{"formula": "NaBa4B3N6", "sg": "#229", "xc": "PET-OMat-S (machine-learned potential)", "volume [Å³ per atom]": 18, "expt.": "volume = 17.72 Å³/atom (diffraction)"}
{"formula": "Sn2Pt2S3Se5", "sg": "Pm", "xc": "rVV10", "volume [Å³ per atom]": 24}
{"formula": "Sn2Si2CGe3", "sg": "#38", "xc": "LDA", "volume [Å³ per atom]": 21}
{"formula": "palmierite-type barium orthovanadate", "xc": "PET-OMAD-S (machine-learned potential)", "volume [Å³ per atom]": 16, "expt.": "volume = 15.79 Å³/atom (diffraction)"}
{"formula": "Ca2C4N4Se3S", "sg": "#1", "xc": "r²SCAN", "volume [Å³ per atom]": 19}
{"formula": "Fr2Ga2As2O", "sg": "#12", "xc": "r²SCAN", "volume [Å³ per atom]": 28}
{"formula": "Zn2CdO3", "sg": "#71", "xc": "MACE-MPA-0 (machine-learned potential)", "volume [Å³ per atom]": 13}
{"formula": "W3Ti", "sg": "#223", "xc": "OFR2", "volume [Å³ per atom]": 16}
{"formula": "BaYLi2", "sg": "#123", "xc": "SevenNet-l3i5 (machine-learned potential)", "volume [Å³ per atom]": 34}
{"formula": "iodine monobromide", "sg": "#14", "case": "P = 4 GPa", "xc": "BEEF-vdW", "volume [Å³ per atom]": 32}
{"formula": "Sn7STe6", "sg": "#166", "xc": "GGA-PBEsol", "volume [Å³ per atom]": 30}
{"formula": "Li2LaS3", "sg": "P-3m1", "xc": "r²SCAN+SOC", "volume [Å³ per atom]": 21}
{"formula": "BaIrNiGa", "sg": "#160", "xc": "HSE06", "volume [Å³ per atom]": 22}
{"formula": "Ag2ZnGeTe4", "sg": "#82", "xc": "HSE06", "volume [Å³ per atom]": 31}
{"formula": "3R beta-CuCNS", "sg": "#160", "case": "under uniaxial strain of +1% in the [11-20] direction", "xc": "r²SCAN", "volume [Å³ per atom]": 17, "expt.": "unstrained CuCNS (Pbca): volume = 16.53 Å³/atom (diffraction)"}
{"formula": "CdSc2InN", "sg": "#123", "xc": "MACE-MPA-0 (machine-learned potential)", "volume [Å³ per atom]": 18}
{"formula": "TlCdRhI6", "sg": "#149", "xc": "GGA-PBEsol", "volume [Å³ per atom]": 37}
{"formula": "Nb7Pt", "sg": "#123", "xc": "SG4", "volume [Å³ per atom]": 17}
{"formula": "Zn3PI3", "sg": "#6", "xc": "PET-OMat-S (machine-learned potential)", "volume [Å³ per atom]": 31}
{"formula": "tetragonal germanium phosphide", "xc": "r²SCAN", "volume [Å³ per atom]": 18, "expt.": "GeP (C2/m): volume = 20.75 Å³/atom (90 K, diffraction)"}
{"formula": "TaNb3PN3", "sg": "Cm", "xc": "GGA-PBEsol", "volume [Å³ per atom]": 12}
{"formula": "MgBe2ZnS4", "sg": "#111", "case": "biaxially strained by +2% in the (001) plane", "xc": "SevenNet-0 (machine-learned potential)", "volume [Å³ per atom]": 18}
{"formula": "MoCo", "sg": "#123", "case": "biaxially strained by +1% in the (001) plane", "xc": "r²SCAN", "volume [Å³ per atom]": 13}
{"formula": "wurtzite zinc sulfide", "sg": "#186", "case": "biaxially strained by +2% in the (10-10) plane", "xc": "GGA-PBEsol", "volume [Å³ per atom]": 20, "expt.": "unstrained ZnS (P63mc): volume = 19.81 Å³/atom (diffraction)"}